Simulation summary

Experimentally, undoped RuAl2 (Fddd) has a band gap of 0.3 eV (polycrystal, 95% dense, Arrhenius fit of resistivity above 500 K).
Task: estimate the HSE result for a Ti dopant on an Al site (Ti(Al)) in RuAl₂ (No. 139) (sublattice concentration 1/18).
Answer: calculated largest Eg near the Fermi energy 0.416 eV and calculated HOMO-LUMO gap 0.000 eV

Measurements on SiC (P63mc) find a band gap of 3.0 eV (6H, indirect).
Task: estimate the DD-RSH-CAM result for 6H-carborundum.
Answer: calculated largest Eg near the Fermi energy 3.221 eV and calculated HOMO-LUMO gap 3.221 eV

Measurements on CuGeO3 (Pmma) find a band gap of 3.5 eV (orthorhombic chain germanate, optical absorption).
Task: estimate the r²SCAN result for orthorhombic copper metagermanate (remark: not the ground state).
Answer: calculated largest Eg near the Fermi energy 0.959 eV and calculated HOMO-LUMO gap 0.959 eV

Q: What does HSE give for Pb5CdSe3Te3 (P3m1)?
A: The calculated largest Eg near the Fermi energy is 0.988 eV and the calculated HOMO-LUMO gap is 0.988 eV.

Measurements on undoped MgSiP2 (chalcopyrite, I-42d) find a band gap of 2.34 eV (UV-vis-NIR transmittance).
Task: estimate the TPSSh result for a Be dopant on a Mg site (Be(Mg)) in chalcopyrite magnesium silicon diphosphide (No. 122) (sublattice concentration 1/10).
Answer: calculated largest Eg near the Fermi energy 1.937 eV and calculated HOMO-LUMO gap 1.937 eV

Task: estimate the DD-RSH-CAM result for LaZr2NbO8 (I-4).
Answer: calculated largest Eg near the Fermi energy 5.921 eV and calculated HOMO-LUMO gap 5.921 eV

Task: estimate the HSE06+D3(BJ) result for a neutral H interstitial (Hᵢ) in Pd₂S₃ (No. 59) (30-atom supercell).
Answer: calculated largest Eg near the Fermi energy 0.919 eV and calculated HOMO-LUMO gap 0.000 eV

Task: estimate the B3LYP result for Ge3Bi10Se2Te21 (P3) (far pair) (remark: doubtful).
Answer: calculated largest Eg near the Fermi energy 0.420 eV and calculated HOMO-LUMO gap 0.420 eV

Q: What does HSE03 give for a neutral missing Ru atom (v(Ru)) in 6H-perovskite Ba₃LaRu₂O₉ (30-atom supercell)?
A: The calculated largest Eg near the Fermi energy is 0.565 eV, the calculated HOMO-LUMO gap is 0.565 eV, the net spin magnetization integrated over the cell is 4 Bohr magnetons and the largest local magnetic moment (spin contribution) is 1.300 Bohr magnetons.

Task: estimate the HISS result for a neutral S vacancy (next to 3 Cd and 1 Mg) in Mg2Cd3S5 (Imm2) (30-atom cell).
Answer: calculated largest Eg near the Fermi energy 2.985 eV and calculated HOMO-LUMO gap 2.985 eV

Q: What does r2SCANh give for a neutral La vacancy in La2NiGeO6 (C2/m) (30-atom cell) (remark: not the ground state)?
A: The calculated largest Eg near the Fermi energy is 0.589 eV, the calculated HOMO-LUMO gap is 0.589 eV, the net spin magnetization integrated over the cell is 3 Bohr magnetons and the largest local magnetic moment (spin contribution) is 1.120 Bohr magnetons.

Q: What does GW (G0W0 from r2SCAN) give for neutral interstitial S (Sᵢ) in Cd₆SSe₂Te₃ (No. 25) (24-atom supercell)?
A: The calculated largest Eg near the Fermi energy is 1.579 eV and the calculated HOMO-LUMO gap is 1.579 eV.

Task: estimate the HSE result for a Nb dopant on a W site (Nb(W)) in a sheet of WO₂F₂ (tungsten dioxydifluoride) (25% Nb-doped) (remark: doubtful).
Answer: calculated largest Eg near the Fermi energy 1.600 eV

Q: What does HSE give for a vanadium dopant on a Ge site in GeSi₂O₆ (No. 15) (sublattice concentration 1/4) (remark: doubtful)?
A: The calculated largest Eg near the Fermi energy is 3.095 eV.

Q: What does r2SCAN+rVV10 give for a P dopant on a Se site (P(Se)) (next to 3 Cd and 1 Zn) in Cd₃Zn₅S₅Se₃ (No. 6) (sublattice concentration 1/6) (remark: doubtful: the moment doesn't fit the electron count, so bands are partly filled on this k-mesh)?
A: The calculated largest Eg near the Fermi energy is 1.111 eV and the calculated HOMO-LUMO gap is 0.000 eV.

Task: estimate the HSE result for a Sc dopant on an In site (Sc(In)) (site 2 of 4) in In₄GaAl₃N₈ (No. 6) (sublattice concentration 1/8).
Answer: calculated largest Eg near the Fermi energy 2.372 eV and calculated HOMO-LUMO gap 2.372 eV

When undoped Se (P3121) is measured, the band gap is 1.74 eV.
Q: What does HSE06+D3(BJ) give for a neutral vacancy (v(Se)) (site 4 of 4) in Se (elemental selenium) (No. 19) (32-atom supercell)?
A: The calculated largest Eg near the Fermi energy is 2.228 eV and the calculated HOMO-LUMO gap is 2.228 eV.

Task: estimate the r²SCAN result for a Fe dopant on an Al site (Fe(Al)) in beta-dialuminium titanium pentaoxide (No. 63) (sublattice concentration 1/12).
Answer: calculated largest Eg near the Fermi energy 1.963 eV and calculated HOMO-LUMO gap 1.963 eV

Q: What does HSE give for a neutral Sr vacancy in Sr3SbBr3 (Pm-3m) (28-atom cell)?
A: The calculated largest Eg near the Fermi energy is 2.215 eV.

Experimentally, undoped PtS2 (P-3m1) has a band gap of 0.95 eV.
Q: What does r2SCAN+D3(BJ) give for an Ir dopant on a Pt site (Ir(Pt)) in 1T-platinum disulphide (No. 164) (sublattice concentration 1/9)?
A: The calculated largest Eg near the Fermi energy is 0.546 eV and the calculated HOMO-LUMO gap is 0.000 eV.

Q: What does HSE give for a neutral P antisite on the As site (P(As)) in Ga₂Al₂P₃As (No. 5) (32-atom supercell)?
A: The calculated largest Eg near the Fermi energy is 2.111 eV and the calculated HOMO-LUMO gap is 2.111 eV.

Q: What does HSE06+SOC give for a neutral Na antisite on the Ir site (Na(Ir)) in NaBaIrH₆ (No. 216) (72-atom supercell) (remark: doubtful: the run may have ended in a false, metastable or unconverged electronic or spin state)?
A: The calculated largest Eg near the Fermi energy is 2.151 eV, the calculated HOMO-LUMO gap is 1.352 eV and the largest local magnetic moment (spin contribution) is 0.157 Bohr magnetons.

Task: estimate the r2SCAN+rVV10 result for NaMnSi2O6 (C2/c).
Answer: calculated largest Eg near the Fermi energy 1.028 eV and calculated HOMO-LUMO gap 1.028 eV

Q: What does RS-DDH give for SnZnSe₂ (No. 186)?
A: The calculated largest Eg near the Fermi energy is 1.195 eV and the calculated HOMO-LUMO gap is 1.195 eV.